DFT results

Q: What does MACE-MPA-0 (machine-learned potential) give for Hf2ZrTiO8 (Pmm2)?
A: The volume is 11 Å^3/atom.

Task: estimate the GGA-PBEsol result for CsAgO (Cmcm).
Answer: compression modulus 22 GPa

Task: estimate the MACE-MPA-0 (machine-learned potential) result for BaPbSn2O6 (P4/mmm).
Answer: volume 14 Å^3/atom

Q: What does MACE-MPA-0+D3(BJ) (machine-learned potential) give for GaAlBN3 (Cm)?
A: The volume is 9 Å^3/atom.

Task: estimate the GGA-PBEsol result for PdCd3 (Pm-3m).
Answer: min. optical phonon freq. at Γ (imag. as negative) 97.32 1/cm

Task: estimate the PBE+D3(BJ) result for ZrVS3Se (P3m1).
Answer: highest spin moment of any atom 1.115 Bohr magnetons

Q: What does r²SCAN give for B2 CoAl (Pm-3m)?
A: The electronic density of states near the Fermi level (within about 0.2 eV) is 0.357 states/eV per atom.

Measurements on unstrained SnO2 (P42/mnm) find a band gap of 3.54 eV.
Task: estimate the GGA-PBE result for anatase-type SnO2 (I41/amd) ((100) biaxial strain, ε = -3%).
Answer: computed E_g 1.9 eV

Task: estimate the PET-OMAD-S (machine-learned potential) result for Mg2Zn2SeTe3 (Fmm2).
Answer: min. optical phonon freq. at Γ (imag. as negative) 52.07 1/cm

Task: estimate the r²SCAN result for SnGeO4 (I41/a).
Answer: elastic stiffness coefficient c33 208.7 GPa and elastic stiffness coefficient c44 37.80 GPa

Task: estimate the PET-OMat-S (machine-learned potential) result for Fe5NiTe6 (P-3m1).
Answer: volume 18 Å^3/atom

Task: estimate the GGA-PBE result for GaAlO3 (Cm).
Answer: CBM effective mass 0.32 mₑ

Task: estimate the GGA-PBE result for Sc2TiAlO6 (P4/mmm).
Answer: formation energy from the elements -2.8 eV per atom

Task: estimate the GGA-PBEsol result for Pt3Ni3As2 (P-4m2).
Answer: computed E_g 0.0 eV

Q: What does rigid-ion Morse (force field) give for GeTiO4 (P-421m) ((001) biaxial strain, ε = +1.6%)?
A: The volume is 10 Å^3/atom.

Q: What does PET-OMat-S (machine-learned potential) give for K4CdP2 (R-3m)?
A: The volume is 37 Å^3/atom.

Q: What does HSE06@PBE give for Ca3PBi (P-6m2)?
A: The computed E_g is 0.6 eV.

Q: What does r²SCAN give for CuGa5Se8 (F-43m)?
A: The computed E_g is 0.0 eV.

Q: What does PET-OMAD-S (machine-learned potential) give for Ba2TiVS6 (P-3m1) (uniaxial strain ε = +0.75% along [11-20])?
A: The volume is 21 Å^3/atom.

Task: estimate the GLLB-SC result for a freestanding sheet of In3Al2GaSe6 (+1.5% in-plane biaxial strain).
Answer: computed E_g 3.0 eV

Task: estimate the PET-OMat-S (machine-learned potential) result for Mn2AuIn (P4/mmm).
Answer: volume 17 Å^3/atom

Task: estimate the GGA-PBE result for SrPbHf2O6 (I-42m) (remark: doubtful).
Answer: hole conductivity effective mass (directional harmonic mean) 1.475 mₑ

Experiment gives V3Sn (P63/mmc) a volume of 15.99 Å³/atom (diffraction).
Task: estimate the r²SCAN result for D019 V3Sn.
Answer: volume 15 Å^3/atom

Measurements on unstrained Fe5B2Si (tetragonal Cr5B3-type, I4/mcm) find a saturation moment per atom of 1.169 μB (powder, 10 K, M(H) magnetisation).
Task: estimate the GGA-PBEsol result for Fe5B2Si (I4/mcm) (uniaxial strain ε = +0.75% along [001]).
Answer: net magnetization 1.1 μ_B/atom